| compound | symmetry | system | method | computed band gap [eV] | expt. |
|---|---|---|---|---|---|
| KYC4 (010) | C2/m, #12 | slab thickness = 5.8 Å | DFT-LDA | 2.21 | - |
| BaS2 (barium disulfide) | Cmcm, #63 | (001) slab, slab thickness = 15.0 Å | r²SCAN | 1.15 | BaS2 (C2/c): band gap = 2.72 eV (nanostructure, diffuse reflectance) |
| Sn2Ge2S4Te3Se | - | two-dimensional crystal | HSE | 0.00 | - |
| Ga2PSb | P-4m2, #115 | - | PBEsol0 | 1.47 | - |